DFT results

HSE06 hybrid DFT run on thallium nitrite (TlNO₂) (space group P3₁21), +1.2% (0001) biaxial strain finished: lattice constant a = 5.754 Å, cell length c = 7.423 Å, volumetric mass density = 5.861 g/cm3, mean nearest-neighbor separation = 1.667 Å, minimum first-shell coordination distance d_min of Tl = 2.914 Å, distance from Tl to its farthest first-shell neighbor = 3.335 Å [observed: unstrained TlNO2 (CsCl type, Pm-3m): density = 5.7 g/cm³ (single crystal, displacement in xylene); unstrained TlNO2 (P3121): a = 5.549, c = 7.323 Å (neutron powder diffraction)]
r2SCAN meta-GGA run on MoIr3 (space group P63/mmc), -0.5% biaxial strain in the (0001) plane finished: lattice constant a = 5.485 Å, cell length c = 4.409 Å, volumetric mass density = 19.45 g/cm3, mean nearest-neighbor separation = 2.714 Å, minimum first-shell coordination distance d_min of Mo = 2.716 Å, distance from Mo to its farthest first-shell neighbor = 2.742 Å [observed: unstrained MoIr3 (P63/mmc): a = 5.487, c = 4.385 Å (polycrystal, X-ray powder diffraction)]
DFT (PBEsol) run on Pb₄Sn₃S₆Se (space group Cm), at a pressure of 4 GPa finished: lattice constant a = 13.49 Å, unit-cell parameter b = 4.063 Å, cell length c = 12.19 Å, volumetric mass density = 7.281 g/cm3, mean nearest-neighbor separation = 2.836 Å, minimum first-shell coordination distance d_min of Sn = 2.772 Å
r2SCAN meta-GGA run on BaV₃O₈ (space group P2₁/m) finished: lattice constant a = 7.428 Å, unit-cell parameter b = 5.538 Å, cell length c = 8.217 Å, volumetric mass density = 4.299 g/cm3, mean nearest-neighbor separation = 1.765 Å, interaxial angle β in the conventional cell = 107.2 deg [observed: a = 7.432, b = 5.549, c = 8.2 Å (monoclinic, powder XRD, on the paper's own axes)]
r2SCAN meta-GGA run on Ga₅AlN₂As₄ (space group Cm), uniaxial strain ∥ [001]: +3% finished: lattice constant a = 15.74 Å, unit-cell parameter b = 3.750 Å, cell length c = 7.805 Å, volumetric mass density = 5.226 g/cm3, mean nearest-neighbor separation = 2.175 Å, minimum first-shell coordination distance d_min of As = 2.378 Å
HSE06 hybrid DFT run on CdGa₄Sb₄Se (space group R3m), -1.6% (0001) biaxial strain finished: lattice constant a = 4.268 Å, cell length c = 53.67 Å, volumetric mass density = 5.633 g/cm3, mean nearest-neighbor separation = 2.595 Å, minimum first-shell coordination distance d_min of Ga = 2.443 Å, distance from Ga to its farthest first-shell neighbor = 2.663 Å
DFT (PBEsol) run on MnCo7 (space group Fm-3m), at 3 GPa finished: lattice constant a = 6.893 Å, volumetric mass density = 9.482 g/cm3, mean nearest-neighbor separation = 2.437 Å, minimum first-shell coordination distance d_min of Mn = 2.437 Å, distance from Mn to its farthest first-shell neighbor = 2.437 Å, ΔV/V = -1.379 %
r2SCAN meta-GGA run on paramontroseite vanadium dioxide, uniaxial strain ∥ [001]: -2% finished: lattice constant a = 9.389 Å, unit-cell parameter b = 2.841 Å, cell length c = 4.711 Å, volumetric mass density = 4.384 g/cm3, mean nearest-neighbor separation = 1.844 Å, minimum first-shell coordination distance d_min of O = 1.833 Å [observed: VO2 (Pnma): a = 9.446 Å (quoted from Muller and Joubert, on the paper's own axes); unstrained VO2 (paramontroseite, orthorhombic, Pnma): density = 4 g/cm³]
r²SCAN+D3(BJ) run on C₆H₈N₂Se₂ (space group P2₁/c) (remark: doubtful: the k-mesh, or the interpolation on it, may be too coarse) finished: lattice constant a = 3.765 Å, first-shell ⟨d⟩ at the Se site = 2.369 Å
r2SCAN meta-GGA run on NiCu₇ (space group I4/mmm) finished: lattice constant a = 3.572 Å, cell length c = 14.14 Å, volumetric mass density = 9.267 g/cm3, mean nearest-neighbor separation = 2.506 Å
DFT (PBEsol) run on chromium ditelluride (CrTe₂) (space group C2/m), parallel spins finished: lattice constant a = 6.503 Å, unit-cell parameter b = 3.754 Å, cell length c = 5.964 Å, volumetric mass density = 7.006 g/cm3, mean nearest-neighbor separation = 2.656 Å
DFT (PBEsol) run on YCr₂Si₂ (space group I4/mmm) finished: lattice constant a = 3.859 Å, cell length c = 10.56 Å, volumetric mass density = 5.263 g/cm3, mean nearest-neighbor separation = 2.517 Å, minimum first-shell coordination distance d_min of Cr = 2.400 Å, distance from Cr to its farthest first-shell neighbor = 2.400 Å
HSE06+D3 run on C10H6Se2 (space group P-1), +1% biaxial strain in the (001) plane finished: lattice constant a = 5.802 Å, unit-cell parameter b = 8.015 Å, cell length c = 9.975 Å, volumetric mass density = 2.106 g/cm3, mean nearest-neighbor separation = 1.238 Å, minimum first-shell coordination distance d_min of C = 1.079 Å
r²SCAN+D3(BJ) run on C₇H₆N₄S (space group P1̄) finished: lattice constant a = 3.818 Å, unit-cell parameter b = 8.582 Å, cell length c = 11.80 Å, volumetric mass density = 1.544 g/cm3, mean nearest-neighbor separation = 1.228 Å
HSE06 hybrid DFT run on CuGaSnSe4 (space group I-4), -2% biaxial strain in the (001) plane finished: lattice constant a = 5.543 Å, cell length c = 11.32 Å, volumetric mass density = 5.421 g/cm3, mean nearest-neighbor separation = 2.441 Å, minimum first-shell coordination distance d_min of Cu = 2.440 Å, distance from Cu to its farthest first-shell neighbor = 2.440 Å [observed: unstrained CuGaSnSe4 (tetragonal): density = 5.42 g/cm³ (calculated from X-ray cell)]
HSE06 hybrid DFT run on Fe₃As₂O₈ (space group P1̄), -1% (001) biaxial strain finished: lattice constant a = 5.154 Å, unit-cell parameter b = 5.350 Å, cell length c = 6.813 Å, volumetric mass density = 4.478 g/cm3, mean nearest-neighbor separation = 1.748 Å, minimum first-shell coordination distance d_min of As = 1.666 Å